C₁₆H₁₀HgN₄O₂ (P1̄, #2)
functional: HSE06+D3(BJ)
remark: doubtful: the cell isn't fully relaxed
volume: 10.4 Å³ per atom
experimental value: volume 10.44 Å³/atom (85 K, diffraction)

Nb4W2RuCu (R-3m)
functional: r2SCAN
density of states within about 0.2 eV of the Fermi level: 0.559 states/eV per atom
shear modulus (Hill average): 83.02 GPa
Young's modulus (Hill average): 221.7 GPa
elastic constant C11: 337.6 GPa
elastic constant C12: 175.8 GPa
elastic constant C13: 159.7 GPa

2H-YCuO2 (P63/mmc)
functional: evGW0@r²SCAN
onset of strong absorption (10 per μm): 4.431 eV
reflectance at 589 nm: 12.07 %
refractive index at 589 nm: 2.065
extinction coefficient at 589 nm: 0.000
refractive index at 193 nm: 1.826
extinction coefficient at 193 nm: 0.758

Mg₂Ir₄InGe₃ (P4̄m2, #115)
functional: r2SCAN
density: 10.84 g/cm³
mean distance to the nearest neighbour: 2.584 Å
lattice constant a: 4.015 Å
lattice constant c: 10.93 Å
mean distance from the Mg site to its 16 nearest neighbours: 3.236 Å